Computed values

Formula	Symmetry	System	Theory	Remark	Result	measured
C10H12O8	P-1	-	rVV10	-	cell volume per atom 9 Å³/atom	volume 9.93 Å³/atom (295 K, diffraction)
Al5Ir2NiCo2	P1	P1 site ordering	PBEsol+DMFT	-	largest persistent d-electron local moment in the paramagnet 0.283 μ_B; largest equal-time local magnetic moment of any d shell 1.350 μ_B; quasi-particle mass in units of the bare band mass 1.333	-
Zr3S4Te2	P3m1	-	MACE-MPA-0 (machine-learned potential)	doubtful: it includes the strain energy of another functional's geometry	E_f -1.3 eV/atom	-
Cd3Hg2ZnSe6	P3m1	on the lattice of Cd3Hg2ZnS6	Stillinger-Weber (force field)	-	G_Hill 28.50 GPa; Hill Young's modulus EH 76.25 GPa; second-order elastic constant C11 114.4 GPa; second-order elastic constant C12 57.66 GPa; second-order elastic constant C13 57.88 GPa; second-order elastic constant C33 129.3 GPa	-
AuFe2CrN	P4/mmm	-	GGA-PBEsol	-	net magnetization 1.2 μ_B/atom	-
MnCaF6	P312	-	WC	-	net magnetization 0.4 μ_B/atom	-
XeC2O4F2	C2/m	under an applied pressure of 1 GPa	HSE06+D3(BJ)	without LO-TO splitting	highest-frequency Γ mode without LO–TO splitting 2419 cm-1	-
Ag2CaGeS3Se	P2_1	-	HSE	-	average nearest-neighbor distance at the 8-coordinate Ca site 3.072 angstrom	-
ZnCo	Pmmn	-	vdW-DF-cx	-	near-Fermi-level density of states (DOS, window half-width ≈ 0.2 eV) 0.670 states/eV per atom; Fermi velocity averaged over the Fermi surface 3.278 10⁵ m/s; spin polarization near EF -35.55 %; highest spin moment of any atom 1.245 μ_B	-
Sr2Se3	P-1	-	r²SCAN+D3(BJ)	doubtful	hole conductivity effective mass (directional harmonic mean) 0.874 mₑ	-
Pb3BeS2Se2	R3m	-	HSE	-	calculated lowest direct bandgap 2.221 eV	-
InScS2	P6_3/mmc	-1% (10-10) biaxial strain	HSE	-	calculated lowest direct bandgap 2.176 eV; hole conductivity effective mass (directional harmonic mean) 0.283 mₑ; strain energy 1.637 meV atom⁻¹; average in-plane normal stress (+ tensile, − compressive) -1.179 GPa	-
Ge3AsO4F3	R3	under an applied pressure of 4 GPa	r²SCAN	-	electron effective mass m* 0.87 mₑ	-
Hf5N4	I4/m	-	GGA-PBEsol	doubtful: the k-mesh, or the interpolation on it, may be too coarse	near-Fermi-level density of states (DOS, window half-width ≈ 0.2 eV) 0.436 states/eV per atom	-
Sc4InC2Pb	P-6m2	-	HSE	-	cell volume per atom 19 Å³/atom	-
Zn10Au3NiMg2	Cm	-	HSE	-	calculated band-gap energy 0.0 eV	-
MoW3Se4Te4	Pm	under biaxial strain of +3% in the (001) plane, other dimensions fixed	r²SCAN+rVV10	-	calculated band-gap energy 0.0 eV	-
Au5Zn3	P4/mmm	-	MS-PBEl	-	calculated band-gap energy 0.0 eV	-
HfNbS3Te	P3m1	-1.5% uniaxial strain along [1-100]	HSE	-	near-Fermi-level density of states (DOS, window half-width ≈ 0.2 eV) 0.360 states/eV per atom	-
SnV2	I4/mmm	+1.5% (001) biaxial strain	r²SCAN	-	near-Fermi-level density of states (DOS, window half-width ≈ 0.2 eV) 0.621 states/eV per atom; Fermi velocity averaged over the Fermi surface 3.329 10⁵ m/s; strain energy 5.494 meV atom⁻¹; average in-plane normal stress (+ tensile, − compressive) 3.607 GPa	-
Cr2MoGe	Ama2	-3% (010) biaxial strain	LDA	-	near-Fermi-level density of states (DOS, window half-width ≈ 0.2 eV) 0.676 states/eV per atom	-
AlGaZnS4	I-4	under biaxial strain of +2.4% in the (001) plane, other dimensions fixed	r²SCAN+rVV10	-	calculated band-gap energy 3.3 eV	-
C7H8S	P2_1	-	HSE12	-	calculated band-gap energy 5.1 eV	-
FeMnNi2	Pmm2	-	MEAM (force field)	-	shear sound speed (polycrystalline) 2.847 km s⁻¹; Debye temperature from elastic constants 419.7 K	-
In5IrFe4	P4/mmm	-	SevenNet-l3i5 (machine-learned potential)	doubtful: it relaxed to a cell whose proportions differ from the given one's by over 8%	cell volume per atom 16 Å³/atom	-
MnCN2	P-6m2	on the lattice of FeCN2	GGA-PBEsol	-	near-Fermi-level density of states (DOS, window half-width ≈ 0.4 eV) 0.462 states/eV per atom; highest spin moment of any atom 3.212 μ_B	-
AgPtIr2W4	Pmm2	-0.5% (001) biaxial strain	PET-MAD-S 1.6 (machine-learned potential)	-	cell volume per atom 15 Å³/atom	-
Ba3As2Sb	P-62m	-2.4% (10-10) biaxial strain	r²SCAN	-	strain energy 7.666 meV atom⁻¹; average in-plane normal stress (+ tensile, − compressive) -1.268 GPa	-
Cu3Sr2O5	Cmmm	-	vdW-DF2	-	near-Fermi-level density of states (DOS, window half-width ≈ 0.2 eV) 0.315 states/eV per atom	-
FeRuSrO6	P-31c	-1.5% (0001) biaxial strain	CHGNet 0.3.0 (machine-learned potential)	-	cell volume per atom 14 Å³/atom	-
Al2BP2As	I-4m2	-	GGA-PBEsol	-	second-order elastic constant C33 184.6 GPa; second-order elastic constant C44 60.13 GPa; Poisson's ratio (Voigt–Reuss–Hill average) 0.268; empirically estimated Vickers hardness 8.055 GPa; speed of sound (longitudinal, polycrystalline) 7.364 km s⁻¹; shear sound speed (polycrystalline) 4.144 km s⁻¹	-
Bi2SnTi6	P-62m	-	r²SCAN+SOC	-	cell volume per atom 20 Å³/atom	-